Calculations on eta-Zn2Mg with r2SCAN yield a cell volume per atom of 16.0 Å^3/atom. Experiment gives it a volume of 16.23 Å³/atom (diffraction).
Calculations on Nb8InSb (niobium indium antimonide) (space group P4/mmm) with r2SCAN yield a bulk modulus B of 160 GPa.
Calculations on intermetallic PdGa (space group Pnma) with r2SCAN yield a cell volume per atom of 15.7 Å^3/atom. In the lab, PdGa (P213) shows a volume of 14.68 Å³/atom (295 K, diffraction).
With r2SCAN, we obtain for intermetallic Ta2ZnAl5 (space group P4/mmm) a cell volume per atom of 15.6 Å^3/atom.
Calculations on BiIn3Te4 (space group I4/mmm) with r2SCAN+rVV10 yield a net spin moment of 0.00 μ_B/atom.
With r2SCAN, we obtain for an intermetallic HoScNi(001) slab (space group Pnma) (no spin) a work function of 2.67 eV.
With r2SCAN+U, we obtain for Lu2Mn2O7 (space group Fd-3m) (temperature: 300) (remark: without scattering by spins) a maximum directional κ_L at 300 K from the r2SCAN+U phonon Boltzmann transport equation of 4.47 W m-1 K-1, a κ_l,avg (300 K, isotopically pure, BTE, r²SCAN+U) of 4.47 W m-1 K-1, a lattice thermal conductivity along the a axis at 300 K from the Boltzmann transport equation with r2SCAN+U of 4.47 W m-1 K-1, a lattice thermal conductivity along the b axis at 300 K (BTE, r2SCAN+U) of 4.47 W m-1 K-1 and a c-axis lattice thermal conductivity at 300 K from the Boltzmann transport equation with r2SCAN+U of 4.47 W m-1 K-1.
With r2SCAN, we obtain for the (310) surface of Sc5GaS4 (space group I4/m) a surface formation energy of 0.73 J/m^2.
With r2SCAN, with independent particles, we obtain for BaPdSi3 (barium palladium silicide) (space group I4mm) a film extinction coefficient at 365 nm of 2.89 and a film refractive index at 365 nm of 2.43.
Calculations on CoPbSiO4 (space group P6_3) (temperature: 300) with Boltzmann equation in r2SCAN+U (remark: without scattering by spins) yield a κ_l,avg (300 K, phonon BTE, r2SCAN+U) of 1.09 W m-1 K-1, a minimum over directions of the lattice thermal conductivity κ_l at 300 K from Boltzmann transport using r2SCAN with a Hubbard U correction of 1.02 W m-1 K-1 and a lattice thermal conductivity anisotropy κ_max/κ_min at 300 K (r2SCAN+U, BTE) of 1.10.
Calculations on Sc2SCl2 (space group P-31m) with r2SCAN yield an E_f of -2.22 eV atom⁻¹.
Calculations on intermetallic CaNi4Sn2 (space group I4/mcm) with r2SCAN yield a mass per unit volume of 7.47 g/cm^3, an E_hull (compound itself excluded from the hull) of -21 meV per atom, an atomization energy per atom of 4.20 eV atom⁻¹ and a DOS at the Fermi level of 0.57 per eV per atom.
Calculations on a (001)-oriented surface of Ca5Hg7O12 (calcium mercury oxide) (space group C2/c) with r2SCAN (remark: may be polar) yield a surface formation energy of 1.07 J/m^2.
With r2SCAN+rVV10, we obtain for SnCs2SbF (space group R3m) an E_f of -1.43 eV atom⁻¹.
With r2SCAN, we obtain for La5Si3O13 (space group P6_3/m) an E_f of -3.50 eV atom⁻¹.
With the Bethe-Salpeter equation for an X-ray absorption spectrum (on r2SCAN's bands), we obtain for POF3 (space group P-3m1) a X-ray absorption cross section at the first maximum of the oxygen K edge from the Bethe–Salpeter equation of 2.28 Mb.